formula	space group	system	functional	remark	result	observed
trigonal RuMnLiBr6	P312	-	r2SCAN+U+rVV10	-	net spin moment 0.44 Bohr magnetons per atom	-
hexagonal CrBi3Ba3O3	P63/mmc	-	r2SCAN	-	density ρ 7.12 g/cm³; cohesive energy Ec 4.39 eV/atom; density of states at the Fermi level 0.25 per eV per atom	-
alpha-AgGaO2	R-3m	-	HSE06	-	net spin moment 0.00 Bohr magnetons per atom	-
CsPbO(CO3)	P-6	-	r2SCAN	-	V/N 17.2 A^3/atom	-
NaFeSe2	I-42d	-	r2SCAN+rVV10	-	largest atom-resolved magnetic moment 3.47 μ_B; saturation magnetisation μ_0M_s 0.00 T; energy gain of the FM state over the most stable alternative spin configuration -456 meV per magnetic atom	-
SmVO4	I41/amd	-	PBE	4f moments left out	net spin moment 0.00 Bohr magnetons per atom	-
orthorhombic TaBiO4	Cmc21	-	r2SCANh	-	computed smallest direct band-gap energy Eg,dir 4.30 eV; density ρ 9.11 g/cm³; ΔE vs. competing phases 25 meV per atom	TaBiO4 (P-1): band gap 2.77 eV (powder, UV-visible diffuse reflectance); TaBiO4 (phase not stated): density 9.149 g/cm³ (from XRD lattice parameters)
orthorhombic VRbSe2	Fddd	-	r2SCAN+rVV10	-	computed smallest direct band-gap energy Eg,dir 0.57 eV	-
tetragonal Nb2Mn2Ba4O11	I4/mmm	-	PBEsol	-	density ρ 6.31 g/cm³	-
cubic Be2LaH7	Pa-3	substrate: CaF2(111)	r2SCAN	-	strain ε at the optimal simple lattice match with CaF2(111) 7.4 %; misfit strain for the best symmetry-preserving match to CaF2(111) 24.4 %; misfit strain for the best simple symmetry-preserving match to CaF2(111) 24.4 %; smallest commensurate supercell area on CaF2(111) with strain ≤ 2% 90 Å²	-
Na2GeP2	Ibam	-	r2SCAN	-	electronic dielectric permittivity εel (r2SCAN meta-GGA) 6.61	-
rhombohedral ScCo2CuO6	R3	-	r2SCAN+rVV10	-	density ρ 5.67 g/cm³; ΔE vs. competing phases 47 meV per atom; cohesive energy Ec 5.34 eV/atom	-
hexagonal AlLiO2	P63mc	-	PBE	-	V/N 8.3 A^3/atom	AlLiO2 (P41212): volume 10.43 Å³/atom (345 K, diffraction)
orthorhombic Au3Ag	Pmmn	-	r2SCAN	-	density ρ 16.58 g/cm³; cohesive energy Ec 3.33 eV/atom; density of states at the Fermi level 0.274 per eV per atom	-
orthorhombic GaNa3P2	Ibam	-	r2SCAN	-	computed smallest direct band-gap energy Eg,dir 1.76 eV	-
orthorhombic BF3	Cmcm	-	optB86b-vdW	-	density ρ 2.06 g/cm³; ΔE vs. competing phases 12 meV per atom	BF3 (phase not stated): density 1.87 g/cm³ (143 K, solid, relative density)
trigonal Cd2BaSb2	P-3m1	-	r2SCAN	-	density ρ 6.14 g/cm³; ΔE vs. competing phases -64 meV per atom; cohesive energy Ec 2.55 eV/atom	-
rhombohedral MnCsSiO4	R-3m	-	r2SCAN+U	-	E_f -2.36 eV/atom	-
hexagonal SnMn2Sb	P63/mmc	-	r2SCAN	-	E_f -0.06 eV/atom	-
SmAsS	Pnma	-	r2SCAN+rVV10	-	bulk modulus 89 GPa	-
monoclinic CrI2	C2/m	-	r2SCAN+rVV10	-	net spin moment 0.00 Bohr magnetons per atom	-
monoclinic CuRb4O4	C2/m	-	r2SCAN	-	net spin moment 0.11 Bohr magnetons per atom	-
rhombohedral Mo6DyS8	R-3	-	r2SCAN	-	E_f -1.07 eV/atom	-
orthorhombic HgCuK4O4	Imma	-	r2SCAN+rVV10	-	computed band-gap energy 0.00 eV	-